Q: What does DFT-PBEsol give for HgZn₃STe₃ (P3m1, no. 156) (biaxial ε∥ = +2.4%, (101̄0) plane)?
A: The cell volume per atom is 28 Å3/atom.

Q: What does PET-OMAD-S (machine-learned potential) give for AgCuGa₄ (P4/mmm, no. 123)?
A: The cell volume per atom is 17 Å3/atom.

Q: What does hybrid DFT (HSE06) give for Ag₂SnGeBr₆ (R3, no. 146)?
A: The cell volume per atom is 34 Å3/atom.

Q: What does rev-vdW-DF2 give for Ca₂Sn₄Se₅S (Cmmm, no. 65)?
A: The cell volume per atom is 27 Å3/atom.

Q: What does DFT (LDA) give for PbBeZn2S4 (P3m1)?
A: The cell volume per atom is 20 Å3/atom.

Q: What does DFT-PBEsol give for BaCo₂F₆ (P3̄1m, no. 162) (under uniaxial strain of +2.4% in the [112̄0] direction)?
A: The cell volume per atom is 15 Å3/atom.

Q: What does r2SCAN-L give for Cd4S3Se (I4/mmm)?
A: The cell volume per atom is 21 Å3/atom.

Q: What does DFT (r2SCAN) give for In₄AlSb₅ (R3m, no. 160)?
A: The cell volume per atom is 34 Å3/atom.

Task: estimate the DFT (LDA) result for HgCl₂ (P3m1, no. 156).
Answer: cell volume per atom 24 Å3/atom
As measured, HgCl2 (Pnma) has a volume of 27.37 Å³/atom (diffraction).

Task: estimate the r2SCAN+SOC result for Cd₃Zn₂Sn (P4/mmm, no. 123).
Answer: cell volume per atom 20 Å3/atom

Q: What does DFT-PBEsol give for CsKRbBiF₆ (R3, no. 146)?
A: The cell volume per atom is 22 Å3/atom.

Q: What does DFT-PBEsol give for Ge₂C₃ (C2/m, no. 12)?
A: The cell volume per atom is 11 Å3/atom.

Q: What does MACE-MPA-0 (machine-learned potential) give for MnCo₅P (P4/mmm, no. 123)?
A: The cell volume per atom is 11 Å3/atom.

Task: estimate the DFT (LDA) result for LiAgGa2Se4 (I-42m).
Answer: cell volume per atom 23 Å3/atom

Q: What does r2SCAN+rVV10 give for AgHg₂InSe₃S (Cm, no. 8)?
A: The cell volume per atom is 27 Å3/atom.

Task: estimate the DFT-PBEsol result for Ti₃Mo₂WB₆ (C2, no. 5).
Answer: cell volume per atom 10 Å3/atom

Q: What does DFT (LDA) give for In₂TlAl₂Sb₅ (Imm2, no. 44)?
A: The cell volume per atom is 32 Å3/atom.

Q: What does MACE-MPA-0 (machine-learned potential) give for MgCN₂ (R3̄m, no. 166) (under 16 GPa)?
A: The cell volume per atom is 10 Å3/atom.

Q: What does r2SCAN+D3(BJ) give for CuCdHgAs2O8 (P1)?
A: The cell volume per atom is 14 Å3/atom.

Task: estimate the r2SCAN-L result for Hg₅Se₄Te (R3m, no. 160).
Answer: cell volume per atom 32 Å3/atom

Task: estimate the PET-OMAD-S (machine-learned potential) result for ZnInGaTe4 (I-4).
Answer: cell volume per atom 31 Å3/atom

Q: What does DFT (r2SCAN) give for Sr₂As (I4/mmm, no. 139)?
A: The cell volume per atom is 33 Å3/atom.

Q: What does DFT (r2SCAN) give for AlCo₆P₄ (P6̄m2, no. 187)?
A: The cell volume per atom is 11 Å3/atom.

Q: What does DFT-PBEsol give for RhPdZnGa (Cmm2, no. 35)?
A: The cell volume per atom is 14 Å3/atom.